| Compound | Symmetry | System | Method | Remark | Result | measured |
|---|---|---|---|---|---|---|
| rhombohedral lanthanum zirconium bromide LaZrBr2 | R3m, #160 | - | PBE+D3(BJ) | - | lattice constant a 3.688 Å; lattice constant c 29.36 Å; density 5.616 g/cm³; mean distance to the nearest neighbour 2.912 Å; mean spacing of the layers 9.785 Å | - |
| hexagonal magnesium sulphide | P63mc, #186 | - | DFT (r2SCAN) | - | lattice constant a 4.015 Å; lattice constant c 13.00 Å | - |
| rhombohedral iron sesquioxide | R-3c, #167 | - | DFT-PBEsol | - | lattice constant a 4.698 Å; lattice constant c 13.19 Å; density 6.312 g/cm³; mean distance to the nearest neighbour 1.867 Å; shortest distance between two atoms 1.867 Å | Fe2O3 (hexagonal, R-3c): density 5.24 g/cm³ |
| trigonal Mo-Pb compound MoPb2 | P3212, #153 | P on the Pb site (P_Pb), 1 in every 18 substituted | DFT-PBEsol | - | lattice constant a 5.466 Å; lattice constant c 7.496 Å; mean distance from the doped site to its 14 nearest neighbours 3.223 Å; change in volume per atom -0.008 % | - |
| trigonal ScGe2SbTe5 | P3m1, #156 | In on the Ge site (In_Ge) (site 1 of 2), 1 in every 8 substituted | rVV10 | - | lattice constant a 4.292 Å; lattice constant c 17.35 Å; mean distance from the doped site to its 6 nearest neighbours 3.140 Å; change in volume per atom 0.792 % | - |
| orthorhombic nickel palladium germanide NiPdGe2 | Pmn21, #31 | - | DFT (r2SCAN) | - | lattice constant a 3.520 Å; lattice constant b 5.557 Å; lattice constant c 6.054 Å; density 8.705 g/cm³; mean distance to the nearest neighbour 2.413 Å; shortest distance between two atoms 2.402 Å | - |
| rhombohedral W2S3Te | R3m, #160 | Cl on the S site (Cl_S) (site 3 of 3), doped with 16.7% chlorine | PBE+D3(BJ) | - | lattice constant a 3.228 Å; lattice constant c 38.25 Å; mean distance from the doped site to its 3 nearest neighbours 2.579 Å; change in volume per atom 1.129 % | - |
| tetragonal Al2PAs | P-4m2, #115 | - | DFT-PBEsol | - | lattice constant a 3.946 Å; lattice constant c 5.577 Å | - |
| monoclinic HfSi2N4 | Pm, #6 | - | DFT-PBEsol | doubtful | lattice constant a 7.819 Å | - |
| tetragonal SnGeSb2 | I-42d, #122 | Bi on the Sn site (Bi_Sn), doped with 12.5% bismuth | DFT-PBEsol | - | lattice constant a 8.155 Å; lattice constant c 6.178 Å; mean distance from the doped site to its 6 nearest neighbours 3.134 Å; change in volume per atom 0.623 % | - |
| TiNiSi | F-43m | - | DFT-PBE | - | lattice constant a 5.577 Å; density 5.155 g/cm³; mean distance to the nearest neighbour 2.415 Å; shortest distance between two atoms 2.415 Å | - |
| rhombohedral bismuth iron aluminum oxide Bi2FeAlO6 | R3, #146 | Pb on the Bi site (Pb_Bi) (site 2 of 2), 1 in every 6 substituted | DFT-PBE | - | lattice constant a 5.526 Å; lattice constant c 13.73 Å; mean distance from the doped site to its 6 nearest neighbours 2.568 Å; change in volume per atom -1.373 % | - |
| monoclinic BiSbSeTe2 | P2/m, #10 | - | r2SCAN+D3(BJ) | - | lattice constant a 7.369 Å; lattice constant b 4.246 Å; lattice constant c 10.50 Å; β of the conventional cell 103.5 ° | - |
| SnPtTe4 | P2/m | Bi substituting for Sn, 1 in 4 | PBE+D3(BJ) | - | lattice constant a 5.356 Å; lattice constant b 4.146 Å; lattice constant c 7.368 Å; mean distance from the doped site to its 6 nearest neighbours 3.068 Å; change in volume per atom 1.119 % | - |
| InSnO3Br | Pmmm | Bi substituting for Sn, 1 in 4 | DFT-PBEsol | - | lattice constant a 3.662 Å; lattice constant b 4.112 Å; lattice constant c 6.613 Å; mean distance from the doped site to its 6 nearest neighbours 2.338 Å; change in volume per atom 4.859 % | - |
| trigonal hafnium(IV) selenide | P-3m1, #164 | at a (0001) biaxial strain of -1.5% | PBE+D3(BJ) | - | lattice constant a 3.660 Å; lattice constant c 6.113 Å | unstrained HfSe2 (hexagonal, P-3m1): a = 3.75 Å |
| cubic mercury iron aluminum sulfide HgFeAl4S8 | F-43m, #216 | - | DFT-PBEsol | - | lattice constant a 10.11 Å | - |
| orthorhombic palladium monosilicide | - | - | DFT-PBE | - | lattice constant a 5.617 Å; lattice constant b 3.460 Å; lattice constant c 6.194 Å; density 7.422 g/cm³; mean distance to the nearest neighbour 2.457 Å; shortest distance between two atoms 2.457 Å | a = 5.65, b = 3.4, c = 6.15 Å (powder, X-ray diffraction, on the paper's own axes), density 7.693 g/cm³ (MnP type, X-ray density) |
| trigonal Cd2SSe | P3m1, #156 | Cu on the Cd site (Cu_Cd) (next to 1 S and 3 Se), 1 in every 18 substituted | DFT-PBEsol | - | lattice constant a 4.180 Å; lattice constant c 6.877 Å; mean distance from the doped site to its 4 nearest neighbours 2.366 Å; change in volume per atom -1.992 % | - |
| Sc3NTe3 | P-62m | S substituting for N, 1 in 4 | DFT-PBEsol | - | lattice constant a 7.144 Å; lattice constant c 3.801 Å; mean distance from the doped site to its 3 nearest neighbours 2.370 Å; change in volume per atom 1.693 % | - |
| hexagonal titanium molybdenum nitride TiMoN2 | P63/mmc, #194 | W on the Mo site (W_Mo), 1 in every 8 substituted | DFT-PBE | - | lattice constant a 2.862 Å; lattice constant c 11.19 Å; mean distance from the doped site to its 6 nearest neighbours 2.171 Å; change in volume per atom 0.100 % | - |
| NaFeO2 | C2/m | - | DFT-PBEsol | - | lattice constant a 5.321 Å; lattice constant b 2.982 Å; lattice constant c 5.594 Å | - |
| ullmannite-type PdSbTe | - | - | DFT-PBE | - | lattice constant a 6.638 Å | a = 6.533 Å |
| Zr2Rh | I4/mcm | Pd substituting for Rh, 1 in 8 | DFT (r2SCAN) | - | lattice constant a 6.519 Å; lattice constant c 5.602 Å; mean distance from the doped site to its 10 nearest neighbours 2.827 Å; change in volume per atom -0.117 % | - |